We ran PBEsol on UFeS3 in Cmcm (+2.4% uniaxial deformation along [001]) and found that its V/N is 15.9 A^3/atom.

We ran GAM on Na2H4InO4Cl in P4/nmm and found that its V/N is 13.9 A^3/atom.

When CaVS3 in Cmc2_1 is calculated with SevenNet-0 (machine-learned potential), the V/N is 20.9 A^3/atom.

When KNa2Bi in Pmmn is calculated with r2SCAN, the V/N is 35.2 A^3/atom.

We ran HSE06 on Sr2CN2H2 in P-3m1 and found that its V/N is 17.0 A^3/atom.

When Sr2TeSe2 in I4/mmm (at 3 GPa) is calculated with r2SCAN, the V/N is 29.0 A^3/atom.

We ran r²SCAN+D3(BJ) on Ta2SnS4Se2 in P3m1 (biaxially strained by +2.4% in the (0001) plane) and found that its V/N is 22.8 A^3/atom.

We ran PBEsol on LiNaPb2Cl6 in R3 (R3 order with 25% unlike pairs) and found that its V/N is 26.6 A^3/atom.

When Sr2Au2InGa5 in C2 is calculated with BLYP, the V/N is 24.7 A^3/atom.

We ran SevenNet-0 (machine-learned potential) on Pr2CuN3 in Immm and found that its V/N is 14.6 A^3/atom.

When Ge5MoRh4 in P4/mmm is calculated with r2SCAN, the V/N is 14.3 A^3/atom.

We ran r2SCAN on Mg4SSe2Te in Aem2 and found that its V/N is 26.9 A^3/atom.

When rock-salt KBr in Fm-3m (+3% uniaxial deformation along [111]) is calculated with PBEsol, the V/N is 35.5 A^3/atom. Experimentally, unstrained KBr (Fm-3m) has a volume of 35.69 Å³/atom (diffraction).

We ran SevenNet-l3i5 (machine-learned potential) on TaSe2 in P42/mnm and found that its V/N is 23.6 A^3/atom. Experimentally, TaSe2 (P63/mmc) has a volume of 21.75 Å³/atom (diffraction).

We ran HSE06 on Al5Ga3P4As4 in P1 and found that its V/N is 17.4 A^3/atom.

When Ca2ScIn3O8 in Cm is calculated with r²SCANh, the V/N is 12.4 A^3/atom.

We ran HSE06 on NbO2 in Pbca and found that its V/N is 10.6 A^3/atom. When NbO2 (I41/a) is measured, the volume is 11.72 Å³/atom (diffraction).

When YSc2Hf3N6 in C2/m (biaxially strained by +1% in the (010) plane) is calculated with PBEsol, the V/N is 11.9 A^3/atom.

When VCoGe in Pnma (biaxially strained by -1.6% in the (001) plane) is calculated with PBEsol, the V/N is 12.2 A^3/atom.

We ran r2SCAN on Fr2NiF6 in Fm-3m (biaxially strained by +0.75% in the (001) plane) and found that its V/N is 20.9 A^3/atom.

When PbMg3SeTe3 in Pmm2 is calculated with PET-OMat-S+D3(BJ) (machine-learned potential), the V/N is 34.5 A^3/atom.

We ran MACE-MPA-0 (machine-learned potential) on YAu2Sn in Fm-3m and found that its V/N is 22.2 A^3/atom.

We ran PBEsol on Ti2FeIr2CuGa2 in I222 and found that its V/N is 13.4 A^3/atom.

When C5H13Cl3N2Zn in P2_1 (at 4 GPa) is calculated with rVV10, the V/N is 9.2 A^3/atom. As measured, C5H13Cl3N2Zn (P21) at ambient pressure has a volume of 11.21 Å³/atom (293 K, diffraction).

We ran HSE06 on LaAu4In3 in P4/mmm and found that its V/N is 23.7 A^3/atom.

When Hf2ZrSiSe8 in P-42m is calculated with SevenNet-0 (machine-learned potential), the V/N is 23.0 A^3/atom.

When PdMn in P4/mmm is calculated with HSE06 (remark: doubtful: it relaxed to a cell whose proportions differ from the given one's by over 8%), the V/N is 15.5 A^3/atom. Experiment gives it a volume of 14.84 Å³/atom (diffraction).

When NiTa2O6 in Cmmm is calculated with r2SCAN (remark: not the ground state), the V/N is 11.4 A^3/atom. As measured, NiTa2O6 (P42/mnm) has a volume of 11.33 Å³/atom (diffraction).

When CaTiSe3 in Pm-3m is calculated with PBEsol, the V/N is 23.9 A^3/atom.

When TiSnPt10P2 in I4/mmm is calculated with optPBE-vdW, the V/N is 16.2 A^3/atom.

We ran r²SCAN+SOC on Ba3Mg3In2Ga in P-62m (biaxially strained by +2% in the (11-20) plane) and found that its V/N is 33.3 A^3/atom.

We ran PBEsol on SnGe2SeTe2 in Immm and found that its V/N is 25.9 A^3/atom.